Simulation summary

| Formula | Symmetry | System | Method | Remark | Result | measured |
|---|---|---|---|---|---|---|
| 8 C atoms per nm² between two CsCl-type RhAl(110) crystals | - | listed from the bottom up, close-packed rows parallel | RPBE | the same calculation in r2SCAN missed its lab check; an idealized interface | W_sep,min 1.98 J m-2 | - |
| InP | No. 216 | Tl on In's site at the coherent twin boundary on (111), a rotation twin, charge 0 | r2SCAN (VASP) | not checked against measurements | segregation energy at the site closest to the fault plane (negative = bound) -0.001 eV | - |
| amorphous InGaZnO4 (cooled at 270 K/ps) | - | Ga atom (with a share of the trapped electrons; neighbours O at 1.85, 1.92 and 1.95 Å; nearest metal In at 2.62 Å; 2.16 Å from the defect) at an O vacancy holding one H (charge -1; as H on metal; the missing O was bonded to 1 In, 1 Ga and 2 Zn; nearest metals Zn at 1.8 Å, In at 2.0 Å, Ga at 2.2 Å, Zn at 2.3 Å and In at 3.4 Å) | r²SCAN | a learned potential made the glass; it may ionize in a larger cell; metals trap two of the electrons, and in HSE06 such forms are almost never as stable as charge +1; includes a lasting rearrangement of the glass | Δns in the atomic sphere relative to the same atom without the defect 0.11 | - |
| antipolar orthorhombic (Pbca) ZrO2 with La on 6.25% of the cation sites and compensating vacancies on 1.56% of the O sites, with the dopants filling adjacent cation planes in turn, normal to the polar phase's c axis | - | stress-free, Zr30La2O63 cell | HSE06 on r2SCAN+rVV10 geometries | not checked against measurements | shift of the highest occupied level from its position in the polar Pca2_1 phase, using anion alignment -0.08 eV; conduction-band offset relative to the polar Pca21 phase (anion-aligned) -0.28 eV | - |
| CaPtGe | No. 62 | axes b < a < c | r²SCAN | - | lattice constant a 7.187 Å; b lattice parameter 4.414 Å; unit cell dimension c 7.419 Å | a = 7.169, b = 4.409, c = 7.438 Å (diffraction, on the paper's own axes) |
| Au | No. 225 | cleavage on the (100) plane, cut between atomic planes 2.06 Å apart | r²SCAN | - | traction at a rigid opening displacement of 1.05 Å 10.8 GPa; traction at a rigid opening displacement of 1.4 Å 7.41 GPa; traction at a rigid opening displacement of 1.9 Å 4.03 GPa; traction at a rigid opening displacement of 2.6 Å 1.61 GPa; traction at a rigid opening displacement of 3.6 Å 0.34 GPa | - |
| LuNiBC | No. 129 | r2SCAN structure | r2SCAN + Boltzmann transport with a constant mean free path | this method missed its lab check; a component's sign depends on the scattering that is assumed | ordinary RH at 295 K (H ∥ a, low-field limit, negative if electron-like) -7.13 ×10⁻¹⁰ m³/C; 295 K low-field ordinary Hall coefficient (B along c, electrons negative, holes positive) 2.32 ×10⁻¹⁰ m³/C; direction-averaged ordinary low-field Hall coefficient RH at 295 K (negative for electrons) -3.98 ×10⁻¹⁰ m³/C | - |
| rhenium atom replacing tungsten in a free-standing 2H-WTe₂ monolayer | - | - | rev-vdW-DF2 | such values missed their lab check | (+/0) charge transition level above the VBM 0.62 eV; (+/0) charge transition level below the CBM 0.47 eV; CTL (+1/0) w.r.t. vacuum -4.27 eV; (0/-) charge transition level above the VBM 1.11 eV; (0/-) charge transition level below the CBM -0.01 eV; CTL (0/-1) w.r.t. vacuum -3.79 eV | - |
| clean Cu(111) | - | N atom (bonded to 2 F, and to 2 Cu of the surface) of intact adsorbed NF2, coverage 1.14 per nm² | RPBE ΔSCF on r2SCAN+rVV10 geometries | its lab check passed, but had no case like this | nitrogen 1s electron binding energy below the Fermi level after calibration against a single experimental peak 400.61 eV | - |
| Mg at the Mo(001)/TiN(001) coincidence interface | - | one solute atom per 0.79 nm², matched at 8:9 surface cells, rotated by 45°, TiN strained by -0.7% and -0.7% | r²SCAN | not checked against measurements; an idealized interface, with no sites tried inside the TiN | solute segregation energy to the free TiN fracture surface relative to a substitutional site in bulk Mo (negative if bound) 0.31 eV | - |
| first intermediate in the aqueous cleavage of the Si-O bond of Si(OPO(OH)2)(OSiH3)2-OSiH3 (a cluster model of SiO2) by water (helped by H3PO4) | - | 3 further explicit waters, etchant at 1 mol/L, associative path; at this point: adduct | ωB97M-V/SMD//B3LYP-D4 | - | Wiberg bond order between the central Si and the leaving O 0.72; intrinsic atomic orbital partial charge on the central silicon atom 1.88 e; net atomic charge of the leaving O from IAO population analysis -1.01 e | - |
| amorphous phase of In-Ga-Zn-O with 3:1:2 cation stoichiometry | - | O atom (bonded to 2 In, 1 Ga and 1 Zn; 3.12 Å from the defect) at interstitial H (charge +1; as a hydroxyl; nearest metals In at 2.6 Å, In at 2.7 Å, Ga at 2.9 Å, In at 3.0 Å and Ga at 3.1 Å) | LAK on r2SCAN geometries | such values missed their lab check; a learned potential made the glass | C_Q(¹⁷O) 1.44 MHz | - |
| SiO₂(101) surface (α-cristobalite) bearing 4.9 OH/nm² as single silanols | - | reaction O-Hf(MeCp)2(OMe)* + O3 → O-Hf(MeCp)(OMe)(MeCpO3)* (oxidant's insertion; following O-H* + Hf(MeCp)2Me(OMe) → O-Hf(MeCp)2(OMe)* + CH4; the grafted Hf is bonded to one O of the surface), 1.63 nm² cell | rev-vdW-DF2//r2SCAN+rVV10 | not checked against measurements; one determinant describes ozone poorly | activation barrier from an intermediate 0.11 eV; apparent activation energy (TS relative to the separated reactants) -0.61 eV; ΔE‡_rev 0.27 eV; overall energy barrier (largest rise from any state to a later one) 0.11 eV | - |
| InAs | No. 216 | As vacancy at the antiphase boundary on (110), after sliding sideways from the ideal structure, charge +1 | PBEsol on r2SCAN geometries | not checked against measurements; the reference site may not be converged | segregation energy at the site closest to the fault plane (negative = bound) -0.587 eV | - |
| isolated H⁰–Sb⁰ atom pair | - | lowest electronic state found, spin-unrestricted | scalar-relativistic r2SCAN | - | N↑ − N↓ at 0.6 Å separation 2; N↑ − N↓ at 0.7 Å separation 2; N↑ − N↓ at 0.8 Å separation 2; N↑ − N↓ at 0.9 Å separation 2; N↑ − N↓ at 1 Å separation 2; N↑ − N↓ at 1.1 Å separation 2 | - |
| free-standing Hf₀.₅Zr₀.₅O₂ slab (parent phase: tetragonal P42/nmc, orientation: (112), cation layers: 8) | - | indexed on a 3.6 × 3.6 × 5.2 Å cell, Hf and Zr in alternate planes, with 3 × (O added as a peroxide) on each face per 37 Å² cell | r2SCAN on r2SCAN+rVV10 geometries | not checked against measurements; it may have no barrier to the lower form; only metastable | E_surf (mean of both faces, relative to the crystal and free O2 at 0 K) 2.16 J m-2; energy measured from the monoclinic (P21/c) bulk and a reservoir of free O₂ at 0 K 732.9 meV per cation; absolute electrostatic potential energy difference between the vacuum regions on either side of the slab 0.25 eV | - |